optB86b-vdW predicts that rutile NiF2 (space group P42/mnm) has a computed E$_{g}$ (direct) of 1.237 eV. Measurements on it find a band gap of 9.0 eV. DFT-PBEsol predicts that Ga3AlN4 (space group Cm) (on the lattice of In3AlN4) has a computed E$_{g}$ (direct) of 0.803 eV. Experimentally, Ga3AlN4 (alloy, P63mc) has a band gap of 3.95 eV (film, 106 nm, 300 K, spectroscopic ellipsometry). HSE06@PBE predicts that monoclinic Zn$_{6}$STe$_{5}$ (space group Cm, no. 8) has a computed E$_{g}$ (direct) of 1.570 eV. PBE+D3(BJ) predicts that CuAlF4 (space group Cmmm) (at 2 GPa) has a computed E$_{g}$ (direct) of 0.593 eV.